[HSE06] rock-salt KI, r2SCAN+rVV10 optimized structure: computed band gap Eg = 5.03 eV; vs lab value: band gap 6.2 eV (B1 (NaCl-type))
[RPBE] kagome Fe3Sn2 (R-3m): unit-cell edge length a = 5.380 Å, cell length c = 20.044 Å; vs lab value: a = 5.344, c = 19.845 Å (rhombohedral)
[r2SCAN+D3] monoclinic YK3F6: atomic volume = 18.2 Å³/atom
[B3LYP] tetragonal Fe2B (No. 140): unit-cell edge length a = 5.140 Å, cell length c = 4.362 Å; vs lab value: a = 5.1, c = 4.24 Å (CuAl2 type (C16))
[PET-OMat (a learned potential that was trained on PBE), at its own relaxed structure and not DFT's] B27-TiB: ΔHf = -0.84 eV/atom; vs lab value: formation enthalpy -167.2 kJ/mol (SHS calorimetry)
[vdW-DF-cx] RbH2PO4 (I-42d): atomic volume = 13.0 Å³/atom; vs lab value: RbH2PO4 (Fdd2): volume 13.04 Å³/atom (diffraction)
[r²SCAN] scheelite-type MoBaO4: bulk modulus K = 63 GPa; vs lab value: bulk modulus 56 GPa (scheelite, high-pressure synchrotron powder X-ray diffraction)
[r2SCANh] MnCsBr3 (No. 194): computed minimum direct energy gap = 4.59 eV
[revPBE] wolframite InTaO4 (P2/c): modulus of elasticity in shear (isotropic) = 64.6 GPa, effective isotropic Young modulus Y = 171 GPa, Poisson's ratio (polycrystalline average) = 0.321, c11 = 232 GPa, c12 = 124 GPa, c13 = 128 GPa
[LAK] CrP4 (No. 15): Cr spin moment = 2.11 μ_B
[HSEsol] half-Heusler SnNiZr (No. 216): computed band gap Eg = 0.61 eV; vs lab value: band gap 0.66 eV (half-Heusler, single crystal, ARPES)
[PET-OMat (a learned potential that was trained on PBE), at its own relaxed structure and not DFT's] Li2O (Fm-3m): ΔHf = -1.86 eV/atom; vs lab value: formation enthalpy -142.6 kcal/mol (anti-fluorite, 298 K)